First-principles data

In the lab, Na2ZnSe2 (Ibam) shows a band gap of 2.9 eV (powder, diffuse reflectance).
Task: estimate the HSE result for sodium zinc selenide (Na2ZnSe2) (space group Ibam).
Answer: calculated minimum direct band gap 2.82 eV, crystal density 3.73 g/cm3 and signed distance to the hull of all other phases (positive above) 5 meV atom⁻¹

Experiment gives Zn2NCl (Pna21) a band gap of 3.21 eV.
Q: What does HSE give for Zn2NCl (space group P-4m2)?
A: The calculated minimum direct band gap is 2.26 eV.

Q: What does HSE give for CsRb2KS4 (space group Pmm2)?
A: The calculated minimum direct band gap is 2.93 eV.

Q: What does HSE give for BaCd(SO4)2 (space group C2)?
A: The calculated minimum direct band gap is 6.53 eV, the crystal density is 4.01 g/cm3 and the signed distance to the hull of all other phases (positive above) is 12 meV atom⁻¹.

Task: estimate the r2SCAN+rVV10 result for Zr6CCl14 (space group Cmce).
Answer: calculated minimum direct band gap 1.46 eV

Task: estimate the r2SCAN+rVV10 result for copper magnesium scandium sulfide (CuMgScS3) (space group R3m).
Answer: calculated minimum direct band gap 1.33 eV

Q: What does r²SCAN give for Ba2TaO3N (space group Immm)?
A: The calculated minimum direct band gap is 1.14 eV.

Task: estimate the r2SCAN+U result for chromium tantalum oxide (Cr2Ta4O13) (space group C2/m).
Answer: calculated minimum direct band gap 2.55 eV

Task: estimate the HSE result for sodium magnesium cadmium phosphide (Na3Mg2Cd4P5) (space group R-3m).
Answer: calculated minimum direct band gap 0.84 eV

Task: estimate the r2SCAN+U result for lithium nickel ruthenium oxide (Li2Ni3RuO8) (space group C2/m).
Answer: calculated minimum direct band gap 0.44 eV

Task: estimate the HSE result for Sr2CaBN3 (space group P4/mmm).
Answer: calculated minimum direct band gap 1.71 eV

Q: What does HSE give for KCO2F (space group Cm)?
A: The calculated minimum direct band gap is 7.09 eV, the crystal density is 2.09 g/cm3 and the signed distance to the hull of all other phases (positive above) is 21 meV atom⁻¹.